First-principles data

Crystal & Symmetry & Functional & Result & experimental value \\
\hline
L10 TiGa & - & DFT (PBE) & volume 15.8 Å³ per atom & - \\
TlSe-type TlInS2 & I4/mcm & DFT (LDA) & theoretical band gap 0.43 eV & TlInS2 (layered, C2/c): band gap 2.28 eV (fundamental absorption edge) \\